r²SCAN+rVV10 run on Gd2IrHg [P4/mmm], (110) surface finished: WF = 3.38 eV
r2SCAN run on tetragonal MnGa3 intermetallic [P4_2/mnm] finished: total magnetic moment per atom = 0.00 μB/atom
r²SCAN+rVV10 run on hexagonal La2O3 [P-3m1] finished: total magnetic moment per atom = 0.00 μB/atom
r²SCAN+U run on Cs3Mn3V4O16 [P-1] finished: mass density = 3.89 g/cm^3, signed distance to the hull of all other phases (positive above) = -18 meV per atom
HSE06 run on antifluorite Mg2Ge [Fm-3m] finished: computed bandgap energy = 0.52 eV [expt.: band gap = 0.55 eV (cubic)]
r2SCAN run on C15 YFe2 [Fd-3m] finished: formation enthalpy = 0.04 eV per atom
r²SCAN+U run on Mn2Te3O8 [C2/c] finished: mean atomic volume = 15.9 Å^3/atom [expt.: volume = 15.67 Å³/atom (diffraction)]
r2SCAN run on triclinic ordered Hf0.875Zr0.125O2 [P1], (100) surface plane finished: surface energy = 1.45 J m-2
r2SCAN run on tetragonal TaGa3 intermetallic [I4/mmm], (110) surface plane finished: WF = 4.00 eV
r²SCAN+rVV10 run on trigonal NdRuCl (neodymium ruthenium chloride) [P-3m1], (0001) surface plane finished: WF = 4.59 eV
AFQMC on the volume (with the RPA's size correction) run on orthorhombic Ca2SbF [Pmmn] finished: B_AFQMC = 47.9 GPa, V_AFQMC = 25.27 Å^3/atom, ΔV/V (AFQMC − DFT) = -0.3 %
HSE06 run on trigonal AlBiTeO6 [P312] finished: computed direct gap Eg^dir = 4.01 eV
r2SCAN run on rock-salt MnN [Fm-3m] finished: shear modulus μ = 131 GPa, elastic modulus = 323 GPa
PBEsol+DMFT at 600 K with a fixed double counting, paramagnetic run on V3GeN [Cmcm] finished: DMFT bandgap Eg in the PM phase = 0.0 eV, m*/m_band (DMFT) = 1.31, Sommerfeld constant per formula unit calculated within DMFT = 13.4 mJ/(mol K²), max. local √⟨m_z²⟩ (DMFT) = 1.85 μ_B, largest long-lived local moment of the paramagnet along a single axis from dynamical mean-field theory = 0.20 μ_B
r2SCAN run on Mn6CoRu [C2/m] finished: shear modulus μ = 77 GPa, elastic modulus = 190 GPa
diffusion Monte Carlo on cohesion (with LDA's fixed nodes, against r²SCAN) run on orthorhombic Ca3AsN [Pnma] finished: diffusion Monte Carlo correction to the cohesive energy = -0.24 eV per atom
r²SCAN+rVV10 run on cubic Ag3TaS4 (silver tantalum sulfide) [P-43m] finished: mass density = 4.83 g/cm^3, signed distance to the hull of all other phases (positive above) = 34 meV per atom, cohesive energy Ec = 4.28 eV per atom
r2SCAN run on orthorhombic Rb2Mn3S4 (rubidium manganese sulfide) [Ibam] finished: mass density = 3.47 g/cm^3, signed distance to the hull of all other phases (positive above) = -75 meV per atom, cohesive energy Ec = 3.87 eV per atom [expt.: density = 3.42 g/cm³ (orthorhombic, Cs2Mn3S4 type, single crystal, X-ray)]
r2SCAN run on MnCo8 [I4/mmm] (remark: not an altermagnet) finished: spin polarisation of the current along its most favourable direction = 0.00 %, max. AM spin splitting = 0.00 eV, average altermagnetic spin splitting = 0.000 eV
r2SCAN run on tetragonal Fe5B3 (iron boride) [I4/mcm], (101) surface plane finished: WF = 4.59 eV
r2SCAN run on rhombohedral InGeTe [R-3m] finished: shear modulus μ = 14 GPa, elastic modulus = 35 GPa
BEEF-vdW run on cubic Fe2Al3Si (iron aluminum silicide) [Fd-3m] finished: total magnetic moment per atom = 0.00 μB/atom
r2SCAN run on hexagonal Ag3Au3In intermetallic [P6_3/m] finished: shear modulus μ = 27 GPa, elastic modulus = 76.4 GPa
HSEsol run on orthorhombic Cs3AuPb4 intermetallic [Pmmn] finished: formation enthalpy = -0.31 eV per atom
r2SCAN run on trigonal Ca6N3HBr2 [P-3m1] finished: formation enthalpy = -1.41 eV per atom
HSE06 run on orthorhombic YbMnO3 (ytterbium manganese oxide) [Pnma] finished: maximum magnetic moment on an individual atom = 3.29 μ_B, Js = 1.05 T [expt.: YbMnO3 (hexagonal manganite, P63cm): ordered moment = 3.41 μB (single crystal, for Mn, 13 K, single-crystal neutron diffraction)]
r²SCAN+DMFT at 600 K with a fixed double counting run on tetragonal Fe3Ni2 intermetallic [P4/mmm] finished: magnetic-ion contribution to the states at the poorer edge of the DMFT gap (0 if there is no gap or a wide band sets it) = 0.00 %
r2SCAN run on hexagonal YNi2Ga intermetallic [P6_3/mmc] finished: energy liberated on incorporation of N2 = 6.19 eV per molecule, first-step gravimetric N2 capacity = 2.0 %
r2SCAN run on monoclinic Ni3ZnB2 (nickel zinc boride) [C2/m] finished: bulk modulus = 216 GPa
PBEsol+DMFT at 600 K run on orthorhombic Ti6SiN4 [Cmcm] finished: magnetic-ion contribution to the states at the poorer edge of the DMFT gap (0 if there is no gap or a wide band sets it) = 0.00 %
r2SCAN run on tetragonal La2Ni4AlSi3 (lanthanum nickel aluminum silicide) [P-4m2], (112) surface plane, no spin finished: WF = 3.51 eV
HSE06 run on hexagonal Y3NiAlSe7 (yttrium nickel aluminum selenide) [P6_3] finished: computed bandgap energy = 2.33 eV